When Li3IrO4 (Cmmm) is calculated with SevenNet-l3i5 (machine-learned potential) (remark: not the ground state), the volume per atom is 9.3 Å³ per atom.
We ran optB88-vdW on SrPd2GeP (I4mm) and found that its volume per atom is 19.5 Å³ per atom.
When YPd2Al3 (P6/mmm) (+3% biaxial strain in the (10-10) plane) is calculated with HSE06, the volume per atom is 18.2 Å³ per atom.
When Ca2ZrO4 (Pbam) is calculated with r2SCAN, the volume per atom is 13.2 Å³ per atom.
We ran HSE06 on ZnTl2SnSb4 (I-42m) and found that its volume per atom is 34.3 Å³ per atom.
We ran PBEsol on Sr2Ca4TeSe2S3 (C2) and found that its volume per atom is 26.2 Å³ per atom.
When Ga4Se3S (P63mc) (-2.4% isotropic strain within the (0001) plane) is calculated with r2SCAN+D3(BJ), the volume per atom is 23.0 Å³ per atom.
We ran MACE-MPA-0 (machine-learned potential) on TaNb7 (P4/mmm) and found that its volume per atom is 18.3 Å³ per atom.
We ran CHGNet 0.3.0+D3(BJ) (machine-learned potential) on CdZnSeTe (I212121) (at 2 gigapascals) (remark: doubtful: it relaxed to a cell whose proportions differ from the given one's by over 8%) and found that its volume per atom is 27.0 Å³ per atom.
We ran r2SCAN+D3(BJ) on Li2NaInCl6 (R3) (-1.6% isotropic strain within the (10-10) plane) and found that its volume per atom is 21.1 Å³ per atom.
We ran HSE06+D3 on CO (Pnma) (remark: doubtful: two programs disagree under rVV10) and found that its volume per atom is 21.8 Å³ per atom.
We ran r2SCAN on Au2SbSe (Cm) and found that its volume per atom is 22.0 Å³ per atom.
We ran Stillinger-Weber (force field) on CdHg3Te4 (R3m) (at 1 gigapascals) and found that its volume per atom is 33.0 Å³ per atom.
When MgCuZn2 (I4/mmm) is calculated with LDA, the volume per atom is 13.6 Å³ per atom.
We ran SevenNet-l3i5 (machine-learned potential) on EuPdZnAl2 (Fmm2) and found that its volume per atom is 20.0 Å³ per atom.
We ran r2SCAN on AuCuZnAl (F-43m) and found that its volume per atom is 14.3 Å³ per atom.
When NiCuS2 (P-4m2) is calculated with r2SCAN+rVV10, the volume per atom is 16.8 Å³ per atom.
When MnCo (Pmma) (-0.5% isotropic strain within the (001) plane) is calculated with PBEsol, the volume per atom is 9.9 Å³ per atom.
We ran LDA on 1T-HfS2 (P-3m1) and found that its volume per atom is 20.6 Å³ per atom.
When L12 TiNi3 (Pm-3m) is calculated with HSE06, the volume per atom is 11.3 Å³ per atom. When TiNi3 (P63/mmc) is measured, the volume is 11.67 Å³/atom (diffraction).
When PbCdSn2Se4 (Pmmm) is calculated with LDA, the volume per atom is 25.0 Å³ per atom.
We ran r2SCAN50 on Cs3RbNi2O4 (Amm2) and found that its volume per atom is 25.1 Å³ per atom.
When CO2 (Cc) is calculated with PBEsol, the volume per atom is 7.9 Å³ per atom. Experiment gives CO2 (Pa-3) a volume of 14.82 Å³/atom (150 K, diffraction).
We ran r2SCAN+D3(BJ)+SOC on LuZrN2 (R-3m) and found that its volume per atom is 12.4 Å³ per atom.